Computed values

| crystal | space group | case | method | remark | calculated bandgap energy [eV] | measured |
|---|---|---|---|---|---|---|
| cubic perovskite CsCdF3 | Pm-3m | - | HSE06@PBE | - | 5.34 | - |
| ordered W₀.₂₅Mo₀.₇₅Se₂ | No. 187 | - | PBE | - | 0.86 | - |
| HfZrSe4 | P-4m2 | at 3 GPa | TASK | - | 1.06 | - |
| YIn3Ga2N6 | P3m1 | on the lattice of YSc3Ga2N6 | r2SCAN0 | - | 3.11 | - |
| scandium indium aluminum nitride ScInAlN₃ | No. 156 | -0.75% strain applied along the [11-20] axis | r2SCAN | - | 1.71 | - |
| ordered Mg₀.₅Zn₀.₅SnO₂ | No. 129 | - | rev-vdW-DF2 | - | 1.40 | - |
| CsPbClBr2 | P4/mmm | - | HSE06 | - | 2.56 | CsPbClBr2 (alloy, Pnma): band gap = 2.59 eV |
| C3 Ge2 Pb5 | No. 160 | - | PBEsol | - | 0.00 | - |
| Ge2 N2 O1 | No. 44 | - | r2SCAN | - | 2.95 | - |
| Sn2WCrS8 | - | sheet, +3% biaxial strain in its plane | r2SCAN | - | 0.00 | - |
| GaAl4P5 | Imm2 | +0.5% uniaxial strain along [010] | LDA | - | 1.40 | - |
| M'-LuTaO4 | P2/c | +1.5% uniaxial strain along [010], other dimensions held | AM05 | - | 4.06 | - |
| ordered SnSe₀.₂₅Te₀.₇₅ | No. 123 | (001) biaxial strain, ε_∥ = -4.5%, ε_⊥ = 0 | PBE | - | 0.00 | - |
| ordered Cd₀.₈Zn₀.₂Te | No. 44 | (001) biaxial strain, ε = -1% | r2SCAN | - | 1.21 | unstrained Cd0.8Zn0.2Te (alloy, F-43m): band gap = 1.57 eV (300 K, optical transmission cut-on) |
| α-Si₃N₄ | - | shear strain of +1.8% between the [0001] and [1-100] directions | PBE0@PBE | - | 6.77 | unstrained Si3N4 (P31c): optical gap = 5.6 eV (powder, diffuse reflectance edge) |
| Ge7 Si5 Sn2 | No. 44 | Imm2-type order, 43% pairs of dissimilar atoms | r2SCAN | - | 0.43 | - |
| Fe-Co-Pt-Ni compound Fe₄CoPt₂Ni | No. 160 | - | r2SCAN | - | 0.00 | - |
| tin oxide SnO | - | atomically thin sheet | PBE | - | 3.10 | - |
| α-quartz SiO₂ | - | - | HSE06@PBE | - | 7.53 | band gap = 8.9 eV (hexagonal, direct) |
| ordered Ba₀.₅Sr₀.₅TiO₃ | No. 160 | - | GW (G₀W₀@PBE) | - | 3.54 | Ba0.5Sr0.5TiO3 (alloy, Pm-3m): optical gap = 3.2 eV (film, spin-coated at 8000 rpm on Si(100), annealed 850 C, reflectance Tauc plot) |
| Sn3S2Se | C2/m | C2/m order | PBEsol | - | 0.00 | - |
| hafnium niobium nitride HfNb₃N₄ | No. 25 | (010) biaxial strain, ε = +1.5% | PBEsol | - | 0.00 | - |
| ordered Sn₀.₅Ge₀.₅ | No. 186 | - | LAK | doubtful: so small a gap may close between the k-points | 0.03 | - |
| GeSSe | - | sheet | HSE06 | - | 0.80 | - |
| As2 Ge1 K2 | No. 72 | - | HSE06@PBE | - | 1.53 | - |
| Ga2AlPAs2 | Cm | - | MS2 | - | 1.72 | - |
| indium gallium arsenide InGa₅As₆ | No. 156 | -3% strain applied along the [0001] axis | PBE+D3(BJ) | doubtful: the gap is so narrow that the bands may be crossed or inverted | 0.12 | - |
| Ge1 O2 | No. 87 | - | LDA | - | 2.62 | Ge1 O2 (rutile, P42/mnm): band gap = 4.68 eV |
| indium aluminum oxide InAlO₃ | No. 161 | (0001) biaxial strain, ε_∥ = +1.5%, ε_⊥ = 0 | PBE0@PBE | - | 4.33 | - |
| Mo1 S1 Te1 | No. 160 | (0001) biaxial strain, ε = -2.4% | GW (G₀W₀@PBE) | - | 0.93 | - |
| ordered GaP₀.₅Sb₀.₅ | No. 115 | - | HSEsol | - | 0.83 | - |
| manganese sulfide MnS | No. 166 | (0001) biaxial strain, ε = +3.6% | PBE+U | - | 2.19 | - |